Computed values

Q: What does PBE give for orthorhombic MnPdPtNi (space group Pmmm, No. 47)?
A: The total magnetic moment per atom is 1.21 μ_B/atom.

In experiments on unstrained MgFe2O4 (spinel, Fd-3m), the saturation moment per atom is 0.157 μB (extrapolated to 0 K).
Q: What does WC give for tetragonal MgFe<sub>2</sub>O<sub>4</sub> (space group I4<sub>1</sub>/amd, No. 141) (ε_[100] = -2.4%, uniaxial)?
A: The total magnetic moment per atom is 0.00 μ_B/atom.

Q: What does vdW-DF give for trigonal TiSi<sub>2</sub>C<sub>2</sub>Sn (space group P3m1, No. 156)?
A: The total magnetic moment per atom is 0.04 μ_B/atom.

Q: What does LDA give for orthorhombic CrNbS<sub>4</sub> (space group Cmmm, No. 65)?
A: The total magnetic moment per atom is 0.33 μ_B/atom.

Task: estimate the PBEsol result for monoclinic AgCrZrS<sub>4</sub> (space group P2/m, No. 10).
Answer: total magnetic moment per atom 0.43 μ_B/atom

Task: estimate the HSE06 result for orthorhombic LaGdCuO<sub>4</sub> (space group Cmmm, No. 65) (remark: doubtful).
Answer: total magnetic moment per atom 1.00 μ_B/atom

Task: estimate the PBEsol result for orthorhombic CrGe<sub>2</sub>S<sub>3</sub> (space group Immm, No. 71) (+2.4% uniaxial deformation along [001], cell otherwise fixed).
Answer: total magnetic moment per atom 0.67 μ_B/atom

Q: What does LDA (VWN) give for trigonal VWCrN<sub>3</sub> (space group P3m1, No. 156) (keeping the TaWCrN<sub>3</sub> lattice) (remark: doubtful: the result may owe much to the strain of another method's geometry)?
A: The total magnetic moment per atom is 0.28 μ_B/atom.

Task: estimate the PBEsol result for orthorhombic Fe<sub>2</sub>PtPd (space group Pmmm, No. 47).
Answer: total magnetic moment per atom 1.65 μ_B/atom

Experimentally, SrRuO3 (GdFeO3-type orthorhombic perovskite, Pnma) has a saturation moment per atom of 0.32 μB (approximate).
Q: What does PBE give for SrRuO3 (space group I4/mcm)?
A: The total magnetic moment per atom is 0.35 μ_B/atom.

Q: What does RPBE give for manganosite (MnO) (remark: not the ground state)?
A: The total magnetic moment per atom is 2.45 μ_B/atom.

Q: What does LDA give for orthorhombic Fe<sub>7</sub>Co (space group Cmmm, No. 65)?
A: The total magnetic moment per atom is 2.11 μ_B/atom.

Q: What does PBEsol give for trigonal Co<sub>5</sub>Ni<sub>2</sub>Cu (space group P3m1, No. 156)?
A: The total magnetic moment per atom is 1.17 μ_B/atom.

Task: estimate the r²SCAN result for monoclinic Cu<sub>4</sub>V<sub>3</sub>SbO<sub>8</sub> (space group C2/m, No. 12).
Answer: total magnetic moment per atom 0.12 μ_B/atom

Q: What does r²SCAN give for monoclinic ZnCo<sub>4</sub>O<sub>7</sub> (space group C2/c, No. 15)?
A: The total magnetic moment per atom is 0.00 μ_B/atom.

Measurements on Ti2FeRh5B2 (P4/mbm) find a saturation moment per atom of 0.23 μB (5 K, at 7 T).
Task: estimate the PBE result for tetragonal Ti<sub>2</sub>FeRh<sub>5</sub>B<sub>2</sub> (space group P4/mbm, No. 127).
Answer: total magnetic moment per atom 0.38 μ_B/atom

Task: estimate the optB86b-vdW result for FeBrCl (space group P4/nmm).
Answer: total magnetic moment per atom 1.33 μ_B/atom

Task: estimate the WC result for rhombohedral YBiCr<sub>2</sub>O<sub>6</sub> (space group R3, No. 146) ((0001) plane strained biaxially by +1.2%).
Answer: total magnetic moment per atom 0.60 μ_B/atom

Q: What does PBEsol give for Pb2RuSnO6 (space group P4/mmm)?
A: The total magnetic moment per atom is 0.12 μ_B/atom.

Task: estimate the LDA result for monoclinic InCrBr<sub>3</sub> (space group P2<sub>1</sub>/c, No. 14) ((001) plane strained biaxially by -1.5%).
Answer: total magnetic moment per atom 0.80 μ_B/atom

Task: estimate the WC result for rhombohedral CoRu (space group R-3m, No. 166) (keeping the CoFe lattice).
Answer: total magnetic moment per atom 0.00 μ_B/atom

Q: What does r²SCAN give for orthorhombic CsMnInF<sub>6</sub> (space group Imma, No. 74)?
A: The total magnetic moment per atom is 0.00 μ_B/atom.

Task: estimate the PBE result for trigonal WFeP<sub>8</sub> (space group P-31c, No. 163).
Answer: total magnetic moment per atom 0.00 μ_B/atom

Q: What does r²SCAN give for orthorhombic K<sub>2</sub>Co<sub>2</sub>Zn<sub>4</sub>O<sub>7</sub> (space group Pnnm, No. 58)?
A: The total magnetic moment per atom is 0.00 μ_B/atom.

Task: estimate the vdW-DF-cx result for rhombohedral Co<sub>3</sub>PO<sub>4</sub>F<sub>3</sub> (space group R3, No. 146).
Answer: total magnetic moment per atom 0.82 μ_B/atom

As measured, unstrained Fe0.75Co0.25 (alloy, Im-3m) has a saturation moment per atom of 2.45 μB (magnetization).
Task: estimate the LDA result for orthorhombic Fe<sub>3</sub>Co (space group Cmmm, No. 65) (+3% uniaxial deformation along [010], cell otherwise fixed).
Answer: total magnetic moment per atom 2.33 μ_B/atom

Task: estimate the PBE result for orthorhombic MnFe<sub>2</sub> (space group Fmmm, No. 69) (-4.5% biaxial strain in (001), no Poisson relaxation).
Answer: total magnetic moment per atom 1.61 μ_B/atom

Q: What does PBE+U give for cubic Cr<sub>4</sub>CdSb<sub>3</sub>O<sub>12</sub> (space group Im-3, No. 204)?
A: The total magnetic moment per atom is 0.55 μ_B/atom.

Q: What does PBE give for cubic CoCu (space group Pm-3m, No. 221)?
A: The total magnetic moment per atom is 0.73 μ_B/atom.

Q: What does PBEsol give for hexagonal Gd2O3 (space group P-3m1) (+2% biaxial strain in the (0001) plane)?
A: The total magnetic moment per atom is 2.80 μ_B/atom.

Experiment gives unstrained Fe0.625Ni0.375 (alloy) a saturation moment per atom of 1.914 μB (2 K, mean moment, mainly fcc).
Task: estimate the PBEsol result for Fe5Ni3 (space group C2) (-3% uniaxial strain along [010]).
Answer: total magnetic moment per atom 1.76 μ_B/atom

Task: estimate the PBE result for cubic Fe<sub>14</sub>CoNi (space group Pm-3m, No. 221).
Answer: total magnetic moment per atom 2.25 μ_B/atom